Calculated properties

theta-Al2O3 (space group C2/m)
functional: GGA-PBEsol
calculated bandgap energy: 4.37 eV
experiment: band gap 7.4 eV (θ)

YSc4InN6 (space group Cm), -3% uniaxial strain along [010]
functional: r²SCAN
hole effective mass (harmonic mean over directions): 0.425 m_0
strain-induced change in total energy: 11.87 meV per atom
applied uniaxial stress (σ > 0 for tension): -10.59 GPa

In2SbBi (space group P4mm, no. 99), under an applied pressure of 3 GPa
functional: PBE+D3(BJ)
remark: doubtful
electronic density of states at the Fermi level N(E_F): 0.328 states/eV per atom
average electron speed at the Fermi level: 6.997 10⁵ m/s

Hg3Cd2SeTe4 (space group Imm2, no. 44)
functional: GGA-PBEsol
atomic volume: 33.3 Å³/atom

magnesium indium aluminum oxide MgInAlO4 (space group Imma, no. 74), -0.75% (001) biaxial strain
functional: GGA-PBEsol
atomic volume: 11.1 Å³/atom

tin copper oxide SnCuO2 (space group Imma, no. 74)
functional: rev-vdW-DF2
net magnetization: 0.08 μB/atom

lithium alanate (LiAlH4) (space group P-43m, no. 215), +0.75% (110) biaxial strain
functional: MACE-MPA-0 (machine-learned potential)
atomic volume: 11.6 Å³/atom
experiment: unstrained LiAlH4 (P21/c): volume 11.47 Å³/atom (diffraction)

ordered CoGe0.25Si0.75 (space group P2_1, no. 4), under uniaxial strain of +3.6% in the [010] direction
functional: r²SCAN
atomic volume: 11.9 Å³/atom

wurtzite gallium mononitride (space group P6_3mc, no. 186)
functional: GGA-PBEsol
calculated bandgap energy: 2.05 eV
experiment: band gap 3.4 eV (wurtzite, at Γ)

Pb2STe (space group C2/m), +3% uniaxial strain along [001]
functional: WC
calculated E_g (direct): 0.500 eV

calcium titanium trioxide (CaTiO3) (space group P4mm, no. 99), lattice fixed to that of PbTiO3
functional: GW (G0W0 from PBEsol)
calculated bandgap energy: 4.50 eV
experiment: unstrained CaTiO3 (Pnma): band gap 3.5 eV (approximate value)

AgAuSn8 (space group C222)
functional: GGA-PBEsol
atomic volume: 24.9 Å³/atom

WSeTe, 2D sheet
functional: GGA-PBEsol
lowest zone-center optical phonon frequency (negative if imaginary): 140.1 cm⁻¹

B33 ZrCu
functional: MS2
density of states within about 0.2 eV of the Fermi energy: 0.899 states/eV per atom

barium ditelluride (BaTe2) (space group I4/mcm, no. 140), -1% (001) biaxial strain
functional: GGA-PBE
strain-induced change in total energy: 1.460 meV per atom
average in-plane normal stress (+ tensile, − compressive): -0.600 GPa

3C-SiC (space group F-43m)
functional: non-SCC DFTB (tight binding)
energy relative to the R3m phase: -5.72 meV per atom